First-principles data

ordered Zr0.25Ti0.75O2 (space group C222, No. 21), +2.4% biaxial strain in the (010) plane, other dimensions held / PW91 / electron band mass: 0.69 m_0
HfSn3O8 (space group I-42m, No. 121), at 10 GPa / DFT (PBEsol) / electron band mass: 0.24 m_0
H2ZrTeO6 (space group R-3, No. 148), at 8 GPa / r2SCAN meta-GGA / electron band mass: 1.01 m_0
ordered Ga0.5Al1.5BN3 (space group P3m1, No. 156) / DFT (PBEsol) / electron band mass: 0.41 m_0
beta-Ge3N4 (space group P63/m), +2.4% biaxial strain in the (0001) plane / WC / electron band mass: 0.20 m_0
ordered PbS0.5Se0.5 (space group P-4m2, No. 115) / LAK / electron band mass: 0.44 m_0
Hf2TiO6 (space group Immm, No. 71) / DFT (PBE) (remark: doubtful) / electron band mass: 2.67 m_0
MgCdZn2Te4 (space group Cm), +2.25% biaxial strain in the (001) plane / DFT-LDA / electron band mass: 0.07 m_0
BiNbO4 (space group Pnna, No. 52), +4.5% shear strain between [100] and [010] / DFT (PBEsol) (remark: doubtful) / electron band mass: 0.99 m_0
Pb2HfTiO6 (space group R3m) / PBEsol+U (remark: doubtful) / electron band mass: 0.29 m_0
Cu2ZnHfS4 (space group I-4, No. 82), +1% uniaxial strain along [110] / DFT (PBEsol) / electron band mass: 0.58 m_0
ordered W0.5Mo0.5SSe (space group P3m1, No. 156), +1% biaxial strain in the (0001) plane / GLLB-SC (remark: doubtful: the k-points may have missed a band edge, or a crossing of bands) / electron band mass: 0.57 m_0
ordered Cd0.5Zn0.5F2, freestanding sheet, +3.6% uniaxial strain along a shortest lattice vector / DFT (PBEsol) / electron band mass: 0.55 m_0
Pb3CdSSe3 (space group R3m, No. 160), +2% biaxial strain in the (0001) plane / DFT (PBEsol) / electron band mass: 0.12 m_0
LaAl2ScO6 (space group P3m1) / DFT (PBE) / electron band mass: 0.43 m_0
InGaP2 (space group Pmn21) / r2SCAN meta-GGA / electron band mass: 0.10 m_0; vs measured: InGaP2 (alloy, F-43m): electron mass 0.092 m_e (film, optically detected cyclotron resonance)
Al6As5Sb (space group P3m1, No. 156), +0.5% biaxial strain in the (0001) plane / DFT (PBE) / electron band mass: 0.10 m_0
La2ScAlO6 (space group I4/m, No. 87), +1% biaxial strain in the (001) plane / r2SCAN meta-GGA / electron band mass: 0.70 m_0
YGaAlN3 (space group Cm, No. 8), +3% uniaxial strain along [100], other dimensions held / DFT (PBEsol) / electron band mass: 0.70 m_0
SnSi5Ge6 (space group Pm, No. 6), -0.8% uniaxial strain along [100] / DFT-LDA (remark: doubtful: the gap is so narrow that the bands may be inverted) / electron band mass: 0.26 m_0
Zr2PtNiSn2 (space group R3m, No. 160), +3% uniaxial strain along [1-100] / DFT (PBE) (remark: doubtful) / electron band mass: 0.91 m_0
ZrO2 (space group P42/nmc), -1.2% biaxial strain in the (110) plane / DFT (PBE) / electron band mass: 0.79 m_0
Ba4Y2ScSbSe10 (space group Cm, No. 8) / optB88-vdW / electron band mass: 0.51 m_0
ScGaO3 (space group R32, No. 155) / DFT (PBEsol) / electron band mass: 0.44 m_0
Sb2SSeI2 (space group Pmn21) / PBE+D4 / electron band mass: 0.31 m_0
ordered Sc0.5Al0.5N (space group P4/mmm, No. 123) / DFT (PBEsol) / electron band mass: 0.20 m_0
ordered CdS0.8Se0.2 (space group R3m, No. 160), +1.6% biaxial strain in the (10-10) plane, other dimensions held / DFT (PBEsol) (remark: doubtful: the differences between the cells may be largely numerical noise or rounding) / electron band mass: 0.09 m_0
InAl2N3 (space group Cmc21, No. 36) / DFT (PBE) / electron band mass: 0.25 m_0
8H-SiC, +0.75% biaxial strain in the (0001) plane / PBE+D3(BJ) / electron band mass: 0.38 m_0; vs measured: unstrained SiC (phase not stated): electron mass 0.6 m_e (mean value)
galena (PbS) (space group Fm-3m), +2.4% uniaxial strain along [001], other dimensions held / PW91 / electron band mass: 0.16 m_0; vs measured: unstrained PbS (Fm-3m): electron mass 0.1 m_e
ordered GaP0.5As0.25Sb0.25 (space group I-4, No. 82), +1.6% biaxial strain in the (110) plane, other dimensions held / DFT (PBEsol) / electron band mass: 0.04 m_0
Cd3Zn3STe5 (space group Cm, No. 8) / DFT (PBEsol) / electron band mass: 0.08 m_0